First-principles data

## L12-ordered CoPt3, ↑↑↓↓ spin order
LDA (VWN) results
magnetic moment: 0.00 μB per atom
expt.: Co0.25Pt0.75 (Pm-3m): saturation moment per atom 0.61 μB

## Fe-Al compound Fe5Al3 in Cmmm, under uniaxial strain of -0.75% in the [001] direction
LDA results
magnetic moment: 0.39 μB per atom

## zirconium chromium selenide ZrCrSe4 in P2/m
OFR2 results
magnetic moment: 0.39 μB per atom

## LaMn2SiN in Cmcm, under uniaxial strain of +1.5% in the [100] direction
PBEsol results
magnetic moment: 0.00 μB per atom

## HfZrIr2Co2Pb2 in P-4m2
LDA (VWN) results
magnetic moment: 0.21 μB per atom

## Ba3Ce4O9 in R3
r2SCAN results
magnetic moment: 0.25 μB per atom

## RbIrSbO6 in P312
HSE06 results
magnetic moment: 0.33 μB per atom

## Hf-Nb-Mn compound Hf2NbMn3 in R-3m
optB86b-vdW results
magnetic moment: 0.34 μB per atom